Calculated properties

Calculations on triclinic Cd₄Hf₃SnO₁₂ (P-1) (under uniaxial strain of +3% in the [001] direction) with TPSS yield a median photon energy hν for optical transitions of 7.502 eV. Calculations on cubic LiBr (Pm-3m) with DFT (LDA) yield a mean atomic volume of 19.9 Å³/atom. In experiments on LiBr (Fm-3m), the volume is 20.81 Å³/atom (diffraction). With DFT-PBEsol, we obtain for triclinic Au₅InS₄ (P-1) a calculated VBM–CBM gap of 0.00 eV. With vdW-DF2, we obtain for Hf4CoNi3Si4 (Pmm2) (on the lattice of V4CoNi3Si4) a density of states within about 0.4 eV of the Fermi energy of 0.455 states/eV per atom. With DFT-HSE06, we obtain for triclinic K₂CaTiSe₄ (P-1) (ordered, space group P2/m) a calculated VBM–CBM gap of 0.95 eV. Calculations on monoclinic Ga₂In₂Se₃Te₃ (P2/m) with HSE06+D3(BJ) yield a mean atomic volume of 25.0 Å³/atom. Calculations on HfTiCo2B6 (C2/m) (at 2.5 GPa) with DFT-HSE06 yield a density of states within about 0.4 eV of the Fermi energy of 0.129 states/eV per atom. Calculations on tetragonal SrPdPb₃ (I4mm) (at the lattice parameters of SrPdSn₃) with r2SCAN+rVV10+SOC (remark: doubtful) yield a density of states within about 0.2 eV of the Fermi energy of 0.272 states/eV per atom. Calculations on tetragonal RhCuAl₃ (I4mm) with LAK (remark: doubtful: it includes the strain energy of another functional's geometry) yield an enthalpy of formation of -0.50 eV per atom. With DFT-HSE06, we obtain for tetragonal TiNi₂Pt (P4/mmm) (+3% isotropic strain within the (001) plane) an average vF of 3.107 10⁵ m/s. With r2SCAN+D3(BJ), we obtain for orthorhombic H₄Hg₂N₂BrCl (Pmm2) a calculated VBM–CBM gap of 2.70 eV. With DFT (LDA), we obtain for tetragonal Bi₂O₂Te (I4/mmm) (shear strain of +4.5% between the [100] and [001] directions) a density of states within about 0.2 eV of the Fermi energy of 0.053 states/eV per atom, a strain energy Es of 4.483 meV/atom and a shear stress of 1.638 GPa. Calculations on triclinic Cd₂SnGeP₃As (P1) with DFT-PBEsol yield a mean atomic volume of 24.3 Å³/atom. With rSCAN, we obtain for tetragonal RbKCu₂C₄ (P-4m2) (6 GPa) a mean atomic volume of 18.5 Å³/atom. With MACE-MPA-0 (machine-learned potential), we obtain for monoclinic Eu₂Pd₂Ag (C2/c) (remark: without LO-TO splitting) a highest-frequency Γ mode without LO–TO splitting of 165 cm-1. Calculations on trigonal InGa₇Se₅S₃ (P3m1) (-4.5% isotropic strain within the (0001) plane) with PET-MAD-S 1.6+D3(BJ) (machine-learned potential) yield a strain energy Es of 42.56 meV/atom and a mean biaxial stress (tension positive) of -6.910 GPa.